DFT results

Compound	Symmetry	System	measured	Functional	Remark	Result
orthorhombic GaNbO4 (gallium niobate)	No. 65	(010) surface plane, 13.4 Å film	-	PET-OMat-S+D3(BJ) (machine-learned potential)	-	surface energy σ 0.52 J/m²
trigonal In3GaN3As(11-20)	No. 156	5.4 Å film	-	revPBE+D3(BJ)	-	E_vac − E_VBM 4.69 eV
orthorhombic TiSi (titanium monosilicide)	No. 65	-	-	r2SCAN meta-GGA	-	N(E) within ~0.4 eV of EF 0.526 states/eV per atom
orthorhombic NiSi (nickel monosilicide)	No. 59	(010) surface plane, 8.1 Å film	-	vdW-DF2	-	N(E) within ~0.2 eV of EF 0.322 states/eV per atom
α-quartz GeO2	P3221	(0001) surface, 5.7 Å film	-	DFT (PBE)	-	E_vac − E_VBM 8.14 eV
rhombohedral LaAgO2(11-20)	No. 166	7.6 Å film	-	HSE06@PBE	-	theoretical bandgap energy 3.86 eV
orthorhombic HfTiN	No. 65	neutral Ti-on-Hf antisite (Ti_{Hf}), 24-atom cell, from the pure elements	-	r2SCAN+rVV10	doubtful: it includes the strain energy of another functional's geometry	ΔEf 0.23 eV
orthorhombic ordered Ge0.5Sn0.25Si0.25O2	No. 71	-	-	SevenNet-l3i5+D3(BJ) (machine-learned potential)	-	bulk modulus B0 209 GPa
HfZr3C4	Cmmm	-	-	r2SCAN meta-GGA	-	N(E) within ~0.4 eV of EF 0.138 states/eV per atom
h-magnesium oxide(10-10)	-	15.2 Å film	-	DFT (PBE)	-	average nearest-neighbour interatomic distance 2.013 Å; film thickness (nucleus to nucleus) 13.16 Å; shortest interatomic distance 1.977 Å
Cd2Hg2SSe3	Pm	-	-	DFT (PBEsol)	doubtful	Hill-averaged shear modulus GH 13.41 GPa; E_Hill 37.12 GPa; Poisson's ratio (Voigt–Reuss–Hill average) 0.384; speed of sound (longitudinal, polycrystalline) 3.262 km s⁻¹; aggregate shear-wave velocity VS 1.415 km s⁻¹; elastic Debye temperature θD 157.2 K
orthorhombic ordered Sr0.5Ca0.5H2(100)	No. 31	9.3 Å film	-	DFT (PBE)	-	film thickness (nucleus to nucleus) 8.434 Å; shortest interatomic distance 2.160 Å
Cs2Cd2I5Br	I4/mmm	-	-	DFT (PBEsol)	-	bulk modulus B0 24 GPa
hexagonal TiNbAlC	No. 187	Sn substituting for Al (Sn_{Al}) (next to 6 Al and 6 Ti), 25% Sn	-	DFT (PBEsol)	-	N(E) within ~0.4 eV of EF 0.366 states/eV per atom
tetragonal ZrO2 (zirconium dioxide)	No. 137	(100) surface plane, 12.7 Å film	-	DFT (PBE)	-	E_vac − E_VBM 5.55 eV
Bi5SbTe3Se6	-	nanosheet	-	PBEsol+D3	doubtful: it includes the strain energy of another functional's geometry	E_form -0.19 eV atom⁻¹
TaMo	-	(100)-oriented film, about 10 Å thick, with W for the outermost Ta	-	DFT (PBE)	-	average nearest-neighbour interatomic distance 2.671 Å; vertical distance between the top and bottom atoms 7.709 Å; distance from a substituent to the closest unsubstituted atom of the slab 2.607 Å
Y2HfSiO7	Cm	(010) surface, 13.8 Å film	-	DFT (PBEsol)	-	E_vac − E_VBM 5.63 eV
orthorhombic Ta2NbGe6	No. 21	-	-	DFT (PBE)	-	N(E) within ~0.2 eV of EF 0.389 states/eV per atom
tetragonal NbW2Mo2	No. 107	-	-	PET-MAD-S 1.6 (machine-learned potential)	-	elastic modulus C44 80.58 GPa
rhombohedral ordered Ta0.5Nb0.5C	No. 166	-	-	PET-OMat-S (machine-learned potential)	-	E_form -0.58 eV atom⁻¹
rhombohedral PbGeCTe	No. 160	nanosheet, 2 layers	-	DFT-LDA	-	N(E) within ~0.2 eV of EF 0.240 states/eV per atom
NaNbS2	P63/mmc	-	-	DFT (PBE)	-	theoretical bandgap energy 0.61 eV
TaSn2S3Se3	-	As substituting for S (As_{S}) (site 1 of 3) in a sheet, 1 in 9	-	r2SCAN meta-GGA	-	substitutional energy 1.63 eV
orthorhombic Mg3SeTe2	No. 71	-	-	PBEsol0	-	theoretical bandgap energy 1.84 eV
SrCu2Sb2	Cmme	Cd substituting for Sb (5-fold site), 1 in 12	-	SevenNet-l3i5 (machine-learned potential)	-	substitutional energy 0.70 eV
MgMnS2	Cm	(010) surface, 7.3 Å film	-	WC	not the ground state	E_vac − E_VBM 5.12 eV
trigonal WSSe	No. 164	nanosheet, 5 layers	WSSe (P3m1): optical gap 1.84 eV (film, 1 layer, photoluminescence band centre)	HSE06@PBE	-	theoretical bandgap energy 0.75 eV
trigonal InGa2N3	No. 156	Al substituting for Ga (Al_{Ga}) (site 2 of 4), 1 in 12	-	MACE-MPA-0 (machine-learned potential)	-	substitutional energy -1.76 eV
AlAs (aluminum arsenide)	-	(110)-oriented film, about 10 Å thick, with N for the outermost As	-	BLYP+D3(BJ)	-	WF 4.34 eV
TiGeSi	F222	(110) surface, 8.5 Å film	-	DFT (PBE)	-	WF 4.00 eV
β-tin(II) telluride	-	-	bulk modulus 43.5 GPa (cubic, 300 K)	DFT-LDA	-	bulk modulus B0 52 GPa